Calculated properties

Crystal	Space group	Theory	Atomic volume [Å³/atom]	measured
tetragonal BiSbTe	P4/nmm, tetragonal	r²SCAN+rVV10	33.6	-
tetragonal RbZn4As3	P4/mmm, tetragonal	r²SCAN+rVV10	21.9	volume = 22.52 Å³/atom (200 K, diffraction)
Ba3WO5Cl2	Imm2	DFT-r2SCAN	20.5	-
orthorhombic Ga2SiO5	Cmc21, orthorhombic	DFT-r2SCAN	13.3	-
tetragonal SrLaNi4As2P2	P4/mmm, tetragonal	DFT-r2SCAN	16.9	-
monoclinic CsIClF	P21/m, monoclinic	DFT-r2SCAN	38.4	-
triclinic TaWO5(ClO2)	P-1, triclinic	r²SCAN+rVV10	14.1	-
Na2CaSbH	P4/mmm	r²SCAN+rVV10	21.3	-